r²SCAN gives Cr substituting for Zr in Zr3O (P6322) (1 in 18) a substitution energy of 1.65 eV.

GGA-PBEsol predicts that Y₆GeTe₃Se₂ (C2/m, No. 12) has a density of states within about 0.4 eV of the Fermi level of 0.400 states/eV per atom.

GGA-PBEsol gives the (010) surface of La3Co2Ga3 (C2/m) (8.7 Å film) a work function of 3.40 eV.

r²SCAN predicts that a Sb_Sn center (next to 3 Se and 3 Te) in Sn₂Pb₄SeTe₅ (P3m1, No. 156) (1 of 6 replaced) (remark: doubtful) has a lattice constant c of 22.51 Å.

rev-vdW-DF2 gives WTa₂Te₄S₂ (Cm, No. 8) a volume of 24.1 Å³/atom.

SOGGA predicts that an Ag_In center in NaCl-type indium monophosphide (with 6.25% silver) has a density of states within about 0.4 eV of the Fermi level of 0.470 states/eV per atom.

GGA-PBEsol gives Ir₂VTe₃Se₃ (Cm, No. 8) a volume of 21.5 Å³/atom.

r²SCAN gives a neutral I_Na center (site 1 of 2) in ordered Rb₀.₂Na₀.₈I (C2/m, No. 12) (cell size N_atoms = 30) a mean outward shift of the defect site's first shell of neighbours of 0.232 Å and a largest shift of a host atom of 0.573 Å.

HSE gives a Cd_Pb center (6-fold site) in Pb₃O₄ (lead tetroxide) (P4₂/mbc, No. 135) (1 of 12 replaced) (remark: doubtful: the moment doesn't fit the electron count, so bands are partly filled on this k-mesh) a calculated widest gap near the Fermi level of 1.501 eV, a calculated gap between filled and empty levels of 0.000 eV, a net spin moment of the cell of 1.5 μB and a largest spin moment on one atom of 0.126 μB. As measured, undoped Pb3O4 (red lead, P42/mbc) has a band gap of 2.14 eV.

r²SCAN predicts that GeP (germanium monophosphide) (R3m, No. 160) (remark: doubtful: it includes the strain energy of another functional's geometry) has a formation energy of -0.02 eV/atom. In the lab, GeP (C2/m) shows a formation enthalpy of -21 kJ/mol (298.15 K).

PET-OMAD-S (machine-learned potential) gives potassium-site rubidium in rock-salt potassium hydride (on 1 of 16 sublattice sites) a substitution energy of 0.11 eV.

SCAN+rVV10 predicts that the (110) surface of AuInSn (F-43m) (4.7 Å film) (remark: doubtful: it includes the strain energy of another functional's geometry) has a surface energy of 0.75 J/m2.

HSE predicts that Ni₃Fe₂Mn(101) (P4/mmm, No. 123) (7.2 Å thick film) (remark: doubtful: it includes the strain energy of another functional's geometry) has a surface energy of 1.89 J/m2.

HSE predicts that the (110) surface plane of ZnMoO₄ (zinc molybdenum oxide) (P2/c, No. 13) (3.6 Å thick film) has a calculated band gap of 4.90 eV. Experiment gives bulk ZnMoO4 (P2/c) a band gap of 3.17 eV (powder, diffuse reflectance).

DFT-LDA predicts that TiZrGeSi₃ (C2, No. 5) has a volume of 15.2 Å³/atom.

HSE predicts that the (100) surface of Pt3Ni (I4/mmm) (5.7 Å film) (remark: doubtful: it includes the strain energy of another functional's geometry) has a surface energy of 1.89 J/m2.